Simulation summary

[r2SCAN] NaCaLuF6 (P3): density = 5.49 g/cm³, energy above competing phases = -6 meV/atom, cohesive energy = 5.47 eV/atom
[r²SCAN, Reuss's bound at 300 K] ordered Hf₀.₅Zr₀.₅Ru (Fm-3m): Reuss bulk modulus at 300 K by r2SCAN = 195.8 GPa
[r²SCAN+rVV10] CsTaI₆ (C2/c): volume = 40.5 Å³ per atom
[the study of a defect (r²SCAN+rVV10, against HSE06's band edges)] Pb₂Ti₃O₈ (C2/m), Brᵢ: defect's formation energy in mid-gap, under the growth that favours it = 2.87 eV, interstitial's formation energy in mid-gap, from its element = 1.79 eV
[RPBE] ε-Cu3Sn (Pmmn), (001) surface (remark: relaxed again to a volume 9% larger than its try's): adsorption energy of O by RPBE = 1.193 eV, adsorption energy of OOH by RPBE = 3.70 eV, adsorption energy of O less that of OOH by RPBE = -2.51 eV
[HSE06] Gd₃Ga₅O₁₂ (GGG) (Ia-3d): theoretical least direct gap = 5.17 eV [experimental value: band gap 5.66 eV (single crystal, spectroscopic ellipsometry and transmittance)]
[r²SCAN+rVV10] SrTeO4 (P21/c): shear modulus = 32 GPa, Young's modulus = 80 GPa
[r2SCAN] Nd₅Se₄ (R-3m) (remark: 4f moments left out; the magnetic order is undecided): largest atomic moment = 0.13 μB, magnetisation = 0.03 T, size of the spin polarisation at Fermi level = 0.00 %
[r2SCAN] GdIr₃B₂ (P6/mmm) (remark: the magnetic order is undecided): size of the spin polarisation at Fermi level = 14 %
[the study of doping limits (r²SCAN, against HSE06's band edges)] Ga₂GeS (I-42d): n-type doping limit below the conduction-band bottom = 0.29 eV, p-type doping limit above the valence-band top = 0.21 eV, lower doping limit = 0.21 eV
[r2SCAN] Ga₂SiSe (I-42d), (100) slab: surface energy = 0.78 J/m²
[r²SCAN+rVV10] AgIn₃P₂Te₂ (P-4m2), Inᵢ: volume that one added In atom takes up = 26.4 Å³, change of the cell's net moment with one In atom added = 0.00 μB
[r2SCAN] BaSr5O6 (C2/m): energy of formation = -2.92 eV per atom
[r²SCAN+U ΔSCF, scaled to measurement] 6H-Ba₃SrTa₂O₉: estimated energy of Ce³⁺'s lowest 4f-5d absorption = 3.01 eV
[r2SCAN] ZrVGe (I4/mmm): bulk modulus = 132 GPa
[r2SCAN] ordered Mg₀.₅Cd₀.₅S (P-4m2), (113) slab: surface energy = 0.73 J/m²
[r2SCAN] TaV₅C₄ (C2/m), Cᵢ: binding energy of one added C atom = 1.38 eV, volume that one added C atom takes up = 3.9 Å³, change of the cell's net moment with one C atom added = 0.00 μB
[r2SCAN] HfMn₃ (P3m1): energy of formation = -0.11 eV per atom
[r2SCAN] YCu₉Si₂ (I4₁/amd), rich: Si: surface energy of the lowest termination of the easiest face at the Si-rich limit = 1.44 J/m², work function of the lowest termination of the easiest face at the Si-rich limit = 3.75 eV
[r2SCAN] Ti6Pd7Al16 (Fm-3m), (100) surface: work function = 4.48 eV
[r²SCANh] Cu18Sc17SbO36 (P-3m1): net moment = 0.00 μB per atom
[r2SCAN] La₂Pd₃Cd (Pnma), (110) slab: work function = 2.86 eV
[r2SCAN] CsYZnTe3 (Cmcm): volume = 36.9 Å³ per atom [experimental value: volume 35.46 Å³/atom (153 K, diffraction)]
[r²SCAN+U] LiCrMo₂O₈ (P-1): energy of formation = -2.11 eV per atom
[r²SCANh] Ag₈Cd₁₆Al₇SbS₃₂ (I-42m): energy of formation = -0.83 eV per atom
[r2SCAN] Zr₂CuSb₃ (P-4m2): net moment = 0.00 μB per atom
[r²SCAN+rVV10] CNSOF₅ (P-1), (001) slab: surface energy = 0.10 J/m²
[r²SCAN, from the Fermi surface] MoZnAl₂ (I4/mmm): mean plasma frequency = 2.05 eV
[r2SCAN] Ca₃MoO₆ (P2₁/c): bulk modulus = 130 GPa
[an estimate of Ce³⁺'s light (PBEsol ΔSCF and a learned potential's force constants, scaled to measurement)] LaHBrF (R-3m): estimated energy of Ce³⁺'s 5d-4f emission = 3.58 eV
[r²SCANh] Ca₃AlAs₃ (Pnma), elements: Al and Ca: energy of the cheapest swap of Al and Ca = 1.99 eV
[r²SCAN+U] Ti₂VO₅ (Cc): theoretical band gap = 0.61 eV